AM05 run on ordered Sc0.5Ga0.5N [R-3m] finished: C33 = 420.6 GPa, C44 = 89.93 GPa, νH = 0.275, polycrystalline P-wave velocity = 7.972 km/s, S-wave velocity of the polycrystalline material = 4.442 km/s, Debye temperature (elastic) = 675.3 K
PET-OMat-S (machine-learned potential) run on TiTaGeSi3 [C222] finished: lowest optical-branch frequency at the BZ center (negative for an imaginary mode) = 96.24 cm^-1
PET-OMat-S+D3(BJ) (machine-learned potential) run on ZrSn2S4Se2 [P3m1] finished: C44 = 11.04 GPa, νH = 0.259
DFT (PBEsol) run on ordered InAs0.25Sb0.75 [P-43m] finished: volumetric mass density = 5.665 g cm⁻³, avg. NN distance rNN = 2.729 Å, lattice constant a = 6.412 Å, ⟨d⟩ from the In site to its 4 NNs = 2.778 Å
DFT (PBEsol) run on NbSn2 [Fddd], keeping the VSn2 lattice finished: density of electronic states g(E) within roughly 0.4 eV on either side of the Fermi level = 0.496 states/eV per atom
mBJ run on Mn3TeO6 [R-3], -2.25% biaxial strain in the (11-20) plane (remark: not the ground state) finished: magnetization M = 1.50 Bohr magnetons per atom
DFT (PBE) run on rutile-type SiO2 (remark: doubtful: it includes the strain energy of another functional's geometry) finished: E_form = -2.56 eV/atom; vs observed: formation enthalpy = -874.4 kJ/mol (stishovite, 298 K)
r2SCAN meta-GGA run on ordered Mg0.5Zn0.5O [C2/m], uniaxial strain ε = +3% along [010] finished: energy relative to the unstrained structure = 6.630 meV/atom, σ (uniaxial, tension positive) = 7.256 GPa
DFT (PBEsol) run on rutile HfO2 [P42/mnm], -1.5% biaxial strain in the (001) plane finished: calculated smallest valence-to-conduction band gap at the same k-point = 3.904 eV; vs observed: unstrained HfO2 (monoclinic, P21/c): smallest direct gap = 5.61 eV (powder, 300 K, diffuse reflectance)
PBE+D3(BJ) run on SnMo3S8 [P-6m2] finished: average volume per atom = 18.3 Å³/atom
SevenNet-l3i5+D3(BJ) (machine-learned potential) run on HgZn7S6Se2 [Cm] (remark: without LO-TO splitting) finished: highest-frequency Γ mode without LO–TO splitting = 328 cm^-1
DFT (PBE) run on cubic PdSe2 finished: density of electronic states g(E) within roughly 0.4 eV on either side of the Fermi level = 0.563 states/eV per atom, polycrystalline shear modulus in the Voigt-Reuss-Hill approximation = 17.22 GPa, VRH Young's modulus = 48.36 GPa, C11 = 97.86 GPa, C12 = 77.26 GPa, C44 = 24.29 GPa
DFT (PBEsol) run on ordered Ta0.25Nb0.75P [C2] finished: average volume per atom = 15.5 Å³/atom
HSE06+D3(BJ) run on AgCuI2 [R-3m] (remark: doubtful: the step to a band edge, which was taken from another method's bands, may not hold here) finished: calculated band gap = 1.33 eV
PET-MAD-S 1.6 (machine-learned potential) run on MgZn7Te8 [Pm] finished: average volume per atom = 29.1 Å³/atom
DFT (PBE) run on GeZrCSn [P3m1] finished: density of electronic states g(E) within roughly 0.2 eV on either side of the Fermi level = 0.528 states/eV per atom, average Fermi velocity = 3.567 10⁵ m/s
optB88-vdW run on LaPt5 [P6/mmm], uniaxial strain ε = +1.6% along [1-100] (remark: doubtful) finished: density of electronic states g(E) within roughly 0.2 eV on either side of the Fermi level = 0.767 states/eV per atom
DFT (PBEsol) run on Ti4Co7Ge6 [Im-3m], at 6 GPa finished: lattice constant a = 7.487 Å, volumetric mass density = 8.228 g cm⁻³, avg. NN distance rNN = 2.411 Å, shortest bond length from Ti to its first coordination sphere = 2.647 Å, longest center-to-vertex distance in the Ti coordination polyhedron = 2.687 Å, volume change = -2.857 %
HSE06@PBE run on double perovskite Ba2CaMoO6, biaxially strained by -3% in the (001) plane finished: calculated smallest valence-to-conduction band gap at the same k-point = 4.006 eV
DFT-LDA run on Ga4N2PAs [P3m1], +2.25% [0001] uniaxial strain, lateral dimensions fixed finished: density of electronic states g(E) within roughly 0.2 eV on either side of the Fermi level = 0.086 states/eV per atom, energy relative to the unstrained structure = 5.777 meV/atom, σ (uniaxial, tension positive) = 4.963 GPa
PET-OMat-S (machine-learned potential) run on Ta2W3MoN6 [P3m1] finished: average volume per atom = 12.3 Å³/atom
SevenNet-l3i5 (machine-learned potential) run on Ta2GeC [P3m1] finished: bulk modulus B = 136 GPa
PET-OMat-S (machine-learned potential) run on Ti6SeS5 [P-6m2], biaxially strained by +0.75% in the (0001) plane finished: energy relative to the unstrained structure = 0.915 meV/atom, mean in-plane normal stress in the tension-positive convention = 1.240 GPa
PW91 run on alpha-CsSnI3, +1.6% [001] uniaxial strain, lateral dimensions fixed finished: energy relative to the unstrained structure = 1.349 meV/atom, σ (uniaxial, tension positive) = 0.534 GPa